Calculations on RuSiAsP (Pnma) with GGA-PBEsol yield a ρ_calc of 6.11 g/cm3 and an E_hull (compound itself excluded from the hull) of 64 meV per atom.
Calculations on orthorhombic AgGaTeSe (I212121, no. 24) with r²SCAN+rVV10 yield a ρ_calc of 5.85 g/cm3, an E_hull (compound itself excluded from the hull) of 14 meV per atom and an atomisation energy per atom of 3.23 eV per atom.
With HSE06 hybrid DFT, we obtain for beta-Be3N2 a calculated minimum direct band gap of 6.16 eV. Experimentally, Be3N2 (Ia-3) has a band gap of 3.8 eV (film, ellipsometry).
Calculations on tetragonal SrO (P4/mnc, no. 128) with r2SCAN meta-GGA yield a weighted surface energy γ̄ (Wulff shape) of 0.61 J/m2, a fraction of the Wulff shape covered by the predominant {hkl} family of 52 %, an ECS flatness of 1.89, an equilibrium crystal shape (ECS) elongation of 1, a Wadell sphericity of the Wulff polyhedron of 0.81 and an energy of formation of a 5 nm nanocrystal of -2.768 eV per atom.
With r2SCAN meta-GGA, we obtain for Hf3N (R-3m) a shear modulus G of 92 GPa and an E of 231 GPa.
With the study of adsorption in HSE06+D4 (starting from r²SCAN's structures), we obtain for the (001) orthorhombic Hf3NbSi4As4 surface (Pmma, no. 51) a hydrogen adsorption energy E_ads at the HSE06-D4 level of -0.53 eV, a HSE06-D4 adsorption energy of OH of 0.08 eV and a ΔΔE_ads(H − OH) with the D4-corrected HSE06 hybrid functional of -0.61 eV.
With r2SCAN meta-GGA, we obtain for a neutral O vacancy in RuTaO4 (P-421m) (O-rich) a defect formation energy of 4.5 eV.
With r2SCAN meta-GGA, we obtain for orthorhombic InSn2I5 (Cmcm, no. 63) a ΔE_f of -0.5 eV per atom.
Calculations on Cu3Ga3Si5P8S4 (I-4) with HSE06 hybrid DFT yield a ΔE_f of -0.5 eV per atom.
With a calculation of effective masses (r²SCAN on HSE06's structure, without spin-orbit coupling), we obtain for triclinic Sr7Sn23Sb2O32 (P1, no. 1) (remark: or more) a hole effective mass in the heaviest direction of 50 mₑ.
Calculations on Rb6Ta5V5O28 (Cm) with HSE06 hybrid DFT yield a calculated energy gap of 3.5 eV.
Calculations on the (11-1) surface of Sr4CuO2(O2)3 (Cc) with r²SCAN+U+rVV10 yield a surface formation energy of 0.8 J/m2.